Computed values

formula  space group  system  method  remark  compression modulus [GPa]  measured
zinc-blende scandium mononitride  -  -  DFT (PBE)  -  141  ScN (Fm-3m): bulk modulus 221 GPa (powder, synchrotron XRD in a diamond anvil cell to 53.9 GPa)
wurtzite aluminium antimonide  -  -  DFT (LDA)  -  56  AlSb (zincblende, F-43m): bulk modulus 58.2 GPa
Sc5InN6  C2/m  -  PET-OMAD-S (machine-learned potential)  -  198  -
IrCu  P-6m2  -  PET-OMat-S (machine-learned potential)  -  222  -
TaVRe2  P2/m  -  PET-MAD-S 1.6 (machine-learned potential)  -  200  -
hexagonal AgK5Te3  P-62m  -  SevenNet-l3i5 (machine-learned potential)  -  7  -
LiLa2ZnIn2  P-6m2  -  PET-OMat-S (machine-learned potential)  -  40  -
cubic B3GaP4  P-43m  -  AM05  -  138  -
tetragonal HfWZn6  P4/mmm  -  PET-OMat-S (machine-learned potential)  -  131  -
Ga4AlNAs4  I-4m2  -  SevenNet-l3i5 (machine-learned potential)  -  66  -
trigonal Bi2CdSi  P3m1  -  MACE-MPA-0 (machine-learned potential)  -  30  -
InGa2N2Sb  Imm2  -  PET-OMat-S (machine-learned potential)  -  77  -
cubic Cd3Pd  Pm-3m  on the lattice of ZrCd3  DFT (PBEsol)  -  47  -
In5AlP6  P-4m2  -  PET-OMAD-S (machine-learned potential)  -  67  -
cubic ZrNF (zirconium nitride fluoride)  F-43m  -  PET-MAD-S 1.6 (machine-learned potential)  -  215  -
rock-salt MnO  Fm-3m  -  DFT (PBEsol)  not the ground state  116  bulk modulus 148 GPa (manganosite, isothermal)